When K3VO4 (I-42m) is measured, the volume is 17.82 Å³/atom (diffraction). the potassium vanadium oxide K3VO4 [I-42m, no. 121] was studied in DFT (r2SCAN), where its volume per atom equals 18.5 Å³ per atom.
the hafnium bismuth hydride Hf2BiH2 [P-3m1, no. 164] was studied in rev-vdW-DF2, where its volume per atom equals 15.3 Å³ per atom.
As measured, KCu3S2 (C2/m) has a volume of 18.23 Å³/atom (diffraction). KCu3S2 [C2/m] was studied in DFT (r2SCAN), where its volume per atom equals 17.8 Å³ per atom.
Within DFT (r2SCAN), the sodium gallium nitride Na4Ga3N3 [P3m1, no. 156] is found to have a volume per atom of 18.4 Å³ per atom.
Li13(PNO3)(PO4)3 [Pm] was studied in r2SCAN+rVV10, where its volume per atom equals 9.5 Å³ per atom.
When Cs2S3 (Cmc21) is measured, the volume is 34.21 Å³/atom (diffraction). Within r2SCAN+rVV10, the cesium sulfide Cs2S3 [Cmc21, no. 36] is found to have a volume per atom of 33.4 Å³ per atom.
RaHgTeS [Cmc21, no. 36] was studied in vdW-DF-cx, where its volume per atom equals 33.4 Å³ per atom.
the barium indium gallium oxide Ba2InGaO5 [Imma, no. 74] was studied in DFT (r2SCAN), where its volume per atom equals 15.7 Å³ per atom.
LaBiOSe2 [P4/nmm, no. 129] was studied in DFT (r2SCAN), where its volume per atom equals 25.3 Å³ per atom.
the scandium iodide ScI3 [R-3, no. 148] (non-spin-polarized) was studied in DFT (r2SCAN), where its volume per atom equals 40.6 Å³ per atom.
the La-Au-Pb compound LaAuPb2 [P4/nmm, no. 129] was studied in DFT-PBE, where its volume per atom equals 28.5 Å³ per atom.
Ru2H [P-31m] was studied in DFT (r2SCAN), where its volume per atom equals 9.7 Å³ per atom.